Nb8Pd (001) [No. 69], d_slab = 6.9 Å | r²SCAN | average nearest-neighbor distance ⟨d_NN⟩ 2.776 Å | film thickness (nucleus to nucleus) 4.481 Å | smallest interatomic separation 2.753 Å
AlGe3Ir4Sr2 [No. 115], neutral vacant Ir site (site 1 of 3), 30 atoms per supercell | TM | density of states N(E) averaged over approximately E_F ± 0.4 eV 0.489 states/eV per atom
Au5Co2Ni6Pd [No. 5] | HSE (remark: doubtful: the cells may be in different spin or electronic states, so their differences needn't come from the stated change) | density of states N(E) averaged over approximately E_F ± 0.4 eV 0.252 states/eV per atom | spin polarisation near the Fermi level -17.74 %
C15 Co2Y, Hf incorporated on the Y sublattice, 1 of 8 replaced | GGA-PBEsol | substitutional energy -0.4 eV
Cu3AgIn4Te8 [R3m] | r²SCAN | cell volume per atom 31 Å^3/atom
Ca3Cu2O5 [Immm], F substituting for O (site 3 of 3), 20% F | SOGGA11 | density of states N(E) averaged over approximately E_F ± 0.4 eV 0.191 states/eV per atom
Sn3Ti5 [No. 193], Si incorporated on the Ti sublattice (8-fold site), 1 of 20 replaced | HSEsol | density of states N(E) averaged over approximately E_F ± 0.4 eV 0.501 states/eV per atom
C4TaV5 (100) [No. 12], d_slab = 18.4 Å | OFR2 | density of states N(E) averaged over approximately E_F ± 0.2 eV 0.744 states/eV per atom
Pd2Pt3Zn4 (11-20) [No. 164], d_slab = 8.5 Å | r²SCAN | vacuum work function 4.9 eV
yttrium orthotantalate (100) [No. 109], d_slab = 10.4 Å | r²SCAN | ionisation energy 6.9 eV
silver chromium thiophosphate [No. 13] | rVV10 (remark: not the ground state) | cell volume per atom 21 Å^3/atom; vs measured: volume 20.25 Å³/atom (293 K, diffraction)
AlB2-type tungsten diboride [No. 191] | GGA-PBEsol | bulk modulus B 341 GPa; vs measured: WB2 (P63/mmc): bulk modulus 349 GPa (powder, ultrasonic)
GdPdSb, (10-10)-oriented film, approximately 8 Å thick | r²SCAN | net spin moment 2.3 μ_B/atom
lead ferrotantalate (100) [No. 87], d_slab = 5.6 Å | rMS-RPBEl (remark: not the ground state) | net spin moment 0.5 μ_B/atom
S2SeZn3 [No. 186] | DD-r2SCANH | calculated maximum bandgap in the neighbourhood of the Fermi energy 3.328 eV | calculated energy gap between occupied and unoccupied states 3.328 eV
Li3PrSb2 [No. 164], neutral vacant Li site (12-fold site), 36 atoms per supercell | GGA-PBEsol | mean outward NN displacement Δr around the defect -0.032 Å | maximum host-atom displacement 0.163 Å
CsCl-type AgY, neutral Y on the Ag site, in the silver-rich limit, using a cell of 32 atoms | GGA-PBEsol | defect formation energy 2.5 eV
Ga2NiV (110) [No. 123], d_slab = 5.7 Å | GGA-PBEsol (remark: doubtful) | density of states N(E) averaged over approximately E_F ± 0.2 eV 0.636 states/eV per atom | spin polarisation near the Fermi level -0.02 % | largest local magnetic moment (spin contribution) 1.228 μ_B
Ag2HgSnS3Te [Cm] | SevenNet-l3i5+D3(BJ) (machine-learned potential) | bulk modulus B 39 GPa
Hf2Si2Ta (100) [No. 127], d_slab = 6.8 Å | r2SCAN+rVV10 | vacuum work function 4.0 eV
tetratantalum hafnium pentacarbide [No. 87], S incorporated on the C sublattice (next to 2 Hf and 4 Ta), 1 of 15 replaced | r2SCAN+D3(BJ)+SOC | density of states N(E) averaged over approximately E_F ± 0.4 eV 0.307 states/eV per atom
RhNiP [P4/nmm], (100) surface, 6.9 Å film | r²SCAN | vacuum work function 4.9 eV
ScSH [P-6m2], (11-20) surface, 3.5 Å film | HSE | calculated band gap 1.4 eV
InGa2Al2N5 [I4mm], (110) surface, 6.4 Å film | HSE12 | calculated direct band gap 2.339 eV
MgPd4Sb [C2/m], neutral Mg vacancy, 36-atom cell | GGA-PBEsol | mean outward NN displacement Δr around the defect -0.044 Å | maximum host-atom displacement 0.116 Å
F6MgMo [No. 12], S incorporated on the F sublattice (site 1 of 2), 1 of 24 replaced | EV93 (remark: doubtful) | M_tot per cell 5.002 μ_B | largest local magnetic moment (spin contribution) 1.762 μ_B
BaPdTe [No. 43] | GGA-PBEsol | calculated band gap 0.3 eV
CdHgC4N4S4 [I-4], P substituting for S, 8.33% P | HSE | calculated energy gap between occupied and unoccupied states 1.854 eV | M_tot per cell 1 μ_B | largest local magnetic moment (spin contribution) 0.229 μ_B
CoGaMnPt [No. 216] | PET-OMat-S (machine-learned potential) | longitudinal acoustic velocity (polycrystalline average) 4.564 km/s | polycrystalline transverse sound velocity 2.224 km/s | Debye temperature (elastic) 312.1 K
In2GaS4 [P21/m] | DFT-LDA (remark: doubtful: it includes the strain energy of another functional's geometry) | ΔE_f -0.7 eV/atom
ordered Zr0.5Ti0.5SeTe, neutral vacant Se site in a sheet, 36-atom supercell, elemental reference states | r²SCAN | defect formation energy 2.5 eV
Mn3Rh [Pm-3m], (111) surface, 8.2 Å film | WC | calculated band gap 0.0 eV